Calculated properties

MgIn2Se4 (R-3m); r2SCAN meta-GGA; mean atomic volume: 27.9 Å3/atom
Li3CuUO5 (Cm); r2SCAN meta-GGA; mean atomic volume: 10.2 Å3/atom
monoclinic Y3Sc2Ge3 (#8); r2SCAN meta-GGA; mean atomic volume: 23.1 Å3/atom
triclinic Na2SbAsTe4 (#1); r2SCAN meta-GGA; mean atomic volume: 31.6 Å3/atom
orthorhombic K2CuSb (#63); r2SCAN+rVV10; mean atomic volume: 31.7 Å3/atom
rhombohedral Y2Bi2Te3 (#166); r2SCAN+D4; mean atomic volume: 35.5 Å3/atom
tetragonal MgPt2ZnH (#123); GGA-PBE; mean atomic volume: 13.1 Å3/atom
Al3PS3 (Cm); optB86b-vdW; mean atomic volume: 21.3 Å3/atom
monoclinic Ca4SbCl5 (#12); r2SCAN+rVV10; mean atomic volume: 29.2 Å3/atom
tetragonal BaPb4Se5 (#87); r2SCAN+rVV10; mean atomic volume: 30.5 Å3/atom
Hf3TiN2Cl4 (Pm); r2SCAN+rVV10; mean atomic volume: 16.8 Å3/atom
tetragonal Cs2AuScI6 (#123); r2SCAN+rVV10; mean atomic volume: 40.4 Å3/atom
Sb2(NH3)O3 (P31m); r2SCAN+rVV10; mean atomic volume: 13.4 Å3/atom
tetragonal ZnNi(CN)4 (#129); r2SCAN meta-GGA; mean atomic volume: 17.1 Å3/atom
hexagonal MoP2 (#194); r2SCAN meta-GGA; mean atomic volume: 16.5 Å3/atom
tetragonal SrGa2Te4 (#97); r2SCAN meta-GGA; mean atomic volume: 33.5 Å3/atom [experiment: SrGa2Te4 (Cccm): volume = 32.54 Å³/atom (diffraction)]